Simulation summary

formula; symmetry; functional; volume [Å³ per atom]; experiment
K2BiBr6; P21/c; r²SCAN+rVV10; 33.3; -
ErPdSn₂; Cmcm, orthorhombic; PBE; 22.8; -
In2Ga3P3S3; Pmm2; r²SCAN; 23.2; -
Co₂RhO₆; P-31m, trigonal; r²SCAN; 10.7; -
ThUTe; P4mm, tetragonal; r²SCAN+rVV10; 26.7; -
NaFeSe₂; C2/c, monoclinic; r²SCAN; 24.6; -
K6Ni2Sn5As7; P3m1; r²SCAN; 28.7; -
beta-Cu₂P₂O₇; -; vdW-DF3-opt2; 11.2; volume = 10.91 Å³/atom (diffraction)